cubic PdSe$_{2}$, (010) slab, 12.5 Å film by PBE => vacuum work function 4.93 eV; vs lab value: PdSe2 (puckered pentagonal layered, Pbca): work function = 4.88 eV (film, 20 layers, Kelvin probe force microscopy)
Mg$_{2}$PtSi (space group P6$_{3}$/mmc), (10$\bar{1}$0) slab, 3.7 Å film by LDA => vacuum work function 2.82 eV
W$_{2}$Re, (001) thin film, about 13 Å thick ({110} on the underlying cubic axes), with Mo for the outermost W by r2SCAN => vacuum work function 4.72 eV
TiIrSi$_{2}$ (space group P2$_{1}$/m), (001) slab, 12.0 Å film by PBEsol => vacuum work function 4.94 eV
NbS2 (space group P63mc), sheet, 3 layers by PBE+D3(BJ) => vacuum work function 5.37 eV
CaBGeP, (100) thin film, about 8 Å thick (on the ordered crystal's own axes) by LDA => vacuum work function 3.93 eV
PdTa$_{2}$Te$_{2}$SSe$_{3}$, two-dimensional (2D) nanosheet by PBE (remark: doubtful) => vacuum work function 4.87 eV
Pb$_{4}$SnSe$_{5}$ (space group I4/mmm), (100) slab, 6.4 Å film by r²SCAN+rVV10 => vacuum work function 4.01 eV
Pt2Ga3 (space group P-3m1), (0001) surface, 5.2 Å film by PBEsol => vacuum work function 4.53 eV
tetragonal YBa$_{2}$Cu$_{3}$O$_{6}$ (space group P4/mmm), (101) slab, 7.4 Å film by PBE => vacuum work function 4.07 eV
marcasite-type RuSb$_{2}$ (space group Pnnm), (010) slab, 13.3 Å film by r2SCAN => vacuum work function 4.78 eV
FeCoSi$_{4}$ (space group R$\bar{3}$m), (11$\bar{2}$0) slab, 7.6 Å film by PBE (remark: doubtful) => vacuum work function 4.81 eV
NbMoN$_{2}$ (space group P3m1), (11$\bar{2}$0) slab, 4.4 Å film by r2SCAN => vacuum work function 3.73 eV
hcp Tl, (11$\bar{2}$0) slab, 5.2 Å film by PBEsol => vacuum work function 3.83 eV; vs lab value: Tl (P63/mmc): work function = 3.8 eV (photoelectric)
Ni3Sn (space group P63/mmc), (0001) surface, 10.5 Å film by PBEsol => vacuum work function 4.81 eV
B27 TiSi, (001) slab, 5.0 Å film by r2SCAN => vacuum work function 4.34 eV